Computed values

formula & symmetry & case & measured & method & remark & result \\
\hline
PdSn$_2$ & Pnnm, #58 & - & PdSn2 (I41/acd): volume 21.37 Å³/atom (diffraction) & HSEsol & - & volume 22 Å³ per atom \\
ZrAu & P4/nmm, #129 & - & - & PET-OMAD-S (machine-learned potential) & - & formation energy -0.6 eV per atom \\
H2CdO2 & Cm & +2% biaxial strain in the (001) plane & - & PBEsol & - & theoretical smallest direct gap 1.667 eV \\
Y$_2$CuZnAs$_2$O$_2$ & P$\bar{4}$m2, #115 & (110) in-plane biaxial strain of +2.4% & - & HSE06 & - & theoretical band gap 0.0 eV \\
Tl$_2$BaSn$_2$Te$_4$ & C2/m, #12 & uniaxial strain ∥ [010]: +1.5% & - & Hartree-Fock+SOC & - & theoretical band gap 4.1 eV \\
Cs$_2$AcLaSe$_4$ & P2/m, #10 & - & - & DSH & - & theoretical band gap 3.8 eV \\
K$_2$HgSiSSe$_3$ & Cm, #8 & - & - & r²SCAN & without LO-TO splitting & highest zone-center phonon frequency 497 cm⁻¹ \\
GaB$_4$N$_3$P$_2$ & Imm2, #44 & - & - & PBEsol & - & formation energy -0.3 eV per atom \\
Ta$_3$Mo & Immm, #71 & - & - & r²SCAN & - & density of states within about 0.2 eV of the Fermi level 0.878 states/eV per atom; mean Fermi velocity 4.965 10⁵ m/s; Drude plasma energy (mean over directions) 6.601 eV; resistivity times mean free path, ρλ (mean over directions) 6.895 10⁻¹⁶ Ω m² \\
ordered PtSe$_{0.5}$S$_{1.5}$ & P$\bar{3}$m1, #164 & - & - & rVV10 & - & volume 20 Å³ per atom \\
ordered Ga$_{1.5}$Al$_{0.5}$AsBi & Cmm2, #35 & - & - & r²SCAN & - & density of states within about 0.2 eV of the Fermi level 0.017 states/eV per atom \\
YAlPAs & P3m1 & - & - & r²SCAN & - & density 3.423 g/cm³; mean distance to the nearest neighbour 2.498 Å; lattice constant a 4.193 Å; lattice constant c 14.13 Å; mean distance from the Y site to its 4 nearest neighbours 2.707 Å \\
ordered Ba$_{0.5}$Sr$_{0.5}$AlGaO$_4$ & P$\bar{3}$, #147 & under biaxial strain of +1% in the (0001) plane, other dimensions fixed & - & r²SCAN+SOC & - & energy relative to the unstrained cell 2.397 meV/atom; mean in-plane stress, positive in tension 2.680 GPa \\
Mo$_4$Ru & I4/m, #87 & - & - & HSE06 & - & theoretical band gap 0.0 eV \\
MgBeSe$_2$ & P$\bar{4}$m2, #115 & - & - & r²SCAN & - & bulk modulus 63 GPa \\
Ta$_2$MoNi & P4/mmm, #123 & - & - & PBEsol & - & elastic Debye temperature 309.2 K \\
TiWGe & I4mm, #107 & - & - & vdW-DF2 & - & density of states within about 0.2 eV of the Fermi level 0.459 states/eV per atom; mean Fermi velocity 2.962 10⁵ m/s \\
Y$_2$RuNiZn & Imm2, #44 & (001) in-plane biaxial strain of -2% & - & r²SCAN & - & volume 19 Å³ per atom \\
Nb$_2$Zr$_2$C$_3$ & R3m, #160 & - & - & PET-OMAD-S (machine-learned potential) & without LO-TO splitting & highest zone-center phonon frequency 641 cm⁻¹ \\
ZnCd$_5$S$_4$Te$_2$ & P1, #1 & - & - & PET-MAD-S 1.6 (machine-learned potential) & without LO-TO splitting & highest zone-center phonon frequency 288 cm⁻¹ \\
Ga$_2$AlNSb$_2$ & P3m1, #156 & - & - & PET-OMat-S (machine-learned potential) & - & volume 24 Å³ per atom \\
RbInO$_2$ & R$\bar{3}$m, #166 & - & - & GW (G₀W₀@PBEsol) & - & theoretical smallest direct gap 3.626 eV \\
Y$_3$MoO$_6$ & R$\bar{3}$, #148 & - & - & LAK & - & net magnetic moment 0.3 μB per atom \\
LaPtCu$_4$ & P$\bar{6}$m2, #187 & - & - & LDA & doubtful: it includes the strain energy of another functional's geometry & formation energy -0.3 eV per atom \\